Simulation summary

Calculations on LuCo2Ge2 (lutetium cobalt germanide) (I4/mmm, tetragonal) with DFT-LDA yield a mean atomic volume of 14.5 Å³ per atom. Calculations on Mo2RuNi intermetallic (Pmmm, orthorhombic) with RPA@r2SCAN yield a formation energy of 0.05 eV/atom. Calculations on KInH2 (potassium indium hydride) (Cmcm, orthorhombic) with HSE06 hybrid DFT yield a calculated Eg of 1.60 eV. With SevenNet-l3i5 (machine-learned potential), we obtain for CuSc2O (copper scandium oxide) (R3m, rhombohedral) (remark: doubtful: it relaxed to a cell whose proportions differ from the given one's by over 8%) a mean atomic volume of 15.7 Å³ per atom. Calculations on Si6GeCSn4 (C2, monoclinic) (+1.2% biaxial strain in the (001) plane) with DFT (PBEsol) yield a mean atomic volume of 22.8 Å³ per atom. Calculations on Ba4PI4Br (C2/m, monoclinic) (-1.6% biaxial strain in the (100) plane) with DFT (PBEsol) (remark: without LO-TO splitting) yield a maximum zone-center phonon frequency (no LO-TO splitting) of 200 cm-1. With HSE06 hybrid DFT, we obtain for Cs2PbZn2Se3S (Cm) (remark: without LO-TO splitting) a maximum zone-center phonon frequency (no LO-TO splitting) of 243 cm-1. With DFT (PBEsol), we obtain for Ga4InN5 (Immm) an average electron effective mass of 0.26 m_e. With HSE06 hybrid DFT, we obtain for Ga2TeS2 (I41md) a calculated Eg of 3.06 eV. With optPBE-vdW, we obtain for W2S3Te (Pm) an average electron effective mass of 0.59 m_e. With SCAN+rVV10, we obtain for RuGa2 intermetallic (Fddd, orthorhombic) (+2.25% biaxial strain in the (001) plane) a mean atomic volume of 14.1 Å³ per atom. Calculations on Ga2InN2Sb (Imm2, orthorhombic) with BEEF-vdW yield a DOS within ~0.4 eV of EF of 0.215 states/eV per atom. With PET-OMat-S (machine-learned potential), we obtain for MgHg2S3 (magnesium mercury sulfide) (Imm2, orthorhombic) a K0 of 51 GPa. With DFT (PBEsol), we obtain for KLaS2 (P63/mmc) a calculated Eg of 2.51 eV. In the lab, KLaS2 (R-3m) shows a band gap of 3.82 eV (doped, band edge in photoluminescence excitation). Calculations on Mg4GeSn (R-3m, rhombohedral) with DFT-LDA yield a frequency of the lowest Γ-point optical mode (negative values denote imaginary frequencies) of 67.15 cm-1. Calculations on MgCdSe2 (R3m) with HSE06 hybrid DFT yield a calculated minimum direct band gap of 2.284 eV. With DFT (PBEsol), we obtain for AuNiTe2 (gold nickel telluride) (R-3m, rhombohedral) a frequency of the lowest Γ-point optical mode (negative values denote imaginary frequencies) of 73.03 cm-1, an ab-plane electron-phonon resistivity at room temperature of 19.47 μΩ·cm, a ρc (phonon-limited, 300 K) of 24.32 μΩ·cm, an electron-phonon coupling constant λ of 0.831 and a conduction-electron mean free path at room temperature of 4.372 nm. Calculations on trigonal Se (P3121) (+0.8% biaxial strain in the (11-20) plane) with rMGGAC yield a calculated minimum direct band gap of 1.675 eV. As measured, unstrained Se (P3221) has a smallest direct gap of 1.95 eV (at an unstated temperature). Calculations on Li2K2TeSe (Pmc2_1, orthorhombic) with PET-OMAD-S (machine-learned potential) yield a VRH shear modulus G of 13.86 GPa, a Young's modulus E in the Hill approximation of 34.45 GPa, a highest zone-center phonon frequency of the computed cell of 312.6 cm-1, an enthalpy of mixing ΔH_mix from the Pnma end members KLiTe and KLiSe of 13.23 meV/atom, a Poisson's ratio (Voigt–Reuss–Hill average) of 0.242 and a longitudinal sound velocity vl (polycrystalline) of 3.555 km s⁻¹. With DFT-LDA, we obtain for Zr8AgAuGa2 intermetallic (P422, tetragonal) (remark: doubtful: it includes the strain energy of another functional's geometry) a formation energy of -0.34 eV/atom. Calculations on ZrRh2 intermetallic (P6_3/mmc, hexagonal) (on the lattice of NbRh2) with r2SCAN meta-GGA yield an electrical resistivity at 300 K of 22.0 μΩ·cm. Calculations on MgZn5 intermetallic (P-6m2, hexagonal) with mBEEF yield a calculated Eg of 0.00 eV. When MgZn5 (phase not stated) is measured, the band gap is 0 eV (metallic, no gap). With HSE06 hybrid DFT, we obtain for V4WRu intermetallic (Cmmm, orthorhombic) a DOS within ~0.2 eV of EF of 0.383 states/eV per atom. With DFT-LDA, we obtain for oxygen (Cmcm, orthorhombic) a frequency of the lowest Γ-point optical mode (negative values denote imaginary frequencies) of 117.3 cm-1.